First-principles data

With hybrid DFT (HSE06), we obtain for Li3CuS2 (Ibam) a computed direct band gap of 3.12 eV.
Calculations on tetragonal ordered Ba₀.₅Ca₀.₅ZrO₃ (#107) with hybrid DFT (HSE06) yield a computed direct band gap of 4.89 eV, a computed fundamental gap including spin–orbit effects of 4.88 eV, a ρ of 5.23 g/cm3 and an energy above the convex hull of competing phases of 71 meV atom⁻¹.
Calculations on rhombohedral copper scandium selenide (Cu₃ScSe₃) (#148) with hybrid DFT (HSE06) yield a computed direct band gap of 1.83 eV and a computed fundamental gap including spin–orbit effects of 1.57 eV.
Calculations on cubic ordered In₀.₂₅Ga₀.₇₅As (#215) with hybrid DFT (HSE06) yield a computed direct band gap of 1.00 eV. Measurements on In0.25Ga0.75As (alloy, F-43m) find a band gap of 1.18 eV (film, strained on GaAs, optical measurement).
Calculations on monoclinic O9 P2 Te2 (#9) with hybrid DFT (HSE06) yield a computed direct band gap of 5.17 eV. In experiments on it, the band gap is 4.3 eV.
With hybrid DFT (HSE06), we obtain for trigonal Al2 Ga3 La3 O14 Sn1 (#150) a computed direct band gap of 5.65 eV.
With hybrid DFT (HSE06), we obtain for RaSn3O4 (P-62c) a computed direct band gap of 2.60 eV, a computed fundamental gap including spin–orbit effects of 2.58 eV, a ρ of 6.58 g/cm3 and an energy above the convex hull of competing phases of 12 meV atom⁻¹.
Calculations on monoclinic La3 N2 Sb1 (#11) with hybrid DFT (HSE06) yield a computed direct band gap of 1.55 eV.